Simulation summary

We ran BLYP on pyrochlore La2Hf2O7 (Fd-3m) (remark: the highest of several) and found that its ω<sub>LO</sub>(Γ) is 608 cm-1.

As measured, LiClO4 (Pnma) has a formation enthalpy of -381 kJ/mol (298.15 K). When lithium perchlorate (LiClO<sub>4</sub>) (Pnma) is calculated with PET-MAD (a learned potential that was trained on r²SCAN), at its own relaxed structure and not DFT's, the formation energy from the elements is -0.64 eV atom⁻¹.

We ran r²SCAN+D3 on BaSn<sub>5</sub> (P6/mmm) and found that its volume per atom is 29.7 A^3/atom.

In experiments on Mg (P63/mmc), the C33 is 61.7 GPa (hexagonal, single crystal, 293 K, ultrasonic), the C44 is 16.42 GPa (single crystal, 298 K, adiabatic, ultrasonic pulse) and the C66 is 16.9 GPa (hexagonal, single crystal, 298 K). We ran BLYP on hcp elemental magnesium and found that its elastic stiffness coefficient c<sub>33</sub> is 49.3 GPa, its elastic stiffness coefficient c<sub>44</sub> is 13.5 GPa and its elastic stiffness coefficient c<sub>66</sub> is 14.9 GPa.

We ran PBE+D3 on B<sub>2</sub>Co<sub>3</sub>Lu (P6/mmm) and found that its formation energy from the elements is -0.57 eV atom⁻¹.

When barite (barium sulphate) is calculated with optB88-vdW, the calculated electronic band gap is 6.20 eV.

Experiment gives K3B6O10Cl (R3m) a volume of 12.91 Å³/atom (293 K, diffraction). When KBOC (K<sub>3</sub>B<sub>6</sub>O<sub>10</sub>Cl) (R3m) is calculated with GGA-PBE, the volume per atom is 13.5 A^3/atom.

In experiments on PbF2 (Fm-3m), the electronic permittivity is 2.9 (fluorite, approximate value). We ran r²SCAN with independent particles and G0W0's gap on plumbous fluoride (PbF<sub>2</sub>) (Fm-3m) (using the r²SCAN-relaxed structure) and found that its electronic dielectric constant is 2.99.

We ran rev-vdW-DF2 on phenacite-type lithium orthomolybdate and found that its longitudinal velocity of sound is 4.74 km/s, its S-wave velocity V<sub>S</sub> is 2.38 km/s and its Debye temperature (Θ<sub>D</sub>) is 329 K.

In the lab, K2O2 (Cmce) shows a formation enthalpy of -494.1 kJ/mol, or -1.28 eV/atom (298.15 K). We ran LAK on dipotassium peroxide (K<sub>2</sub>O<sub>2</sub>) (Cmce) and found that its formation energy from the elements is -1.24 eV atom⁻¹.

When Mo2C (Pbcn) is measured, a = 4.731 Å (powder XRD, on the paper's own axes). When orthorhombic molybdenum hemicarbide is calculated with revPBE+D3, the unit-cell parameter a is 4.686 Å, the b lattice parameter is 5.984 Å and the unit-cell edge length c is 5.158 Å.

Experimentally, RbBr (Fm-3m) has a refractive index of 1.5528 (fcc, at 589 nm). We ran r²SCAN+rVV10 with independent particles and r²SCAN+rVV10's gap, at long wavelengths on rock-salt RbBr (Fm-3m) (on the r2SCAN+rVV10 structure) and found that its index of refraction (n) is 1.63 and its birefringence is 0.000.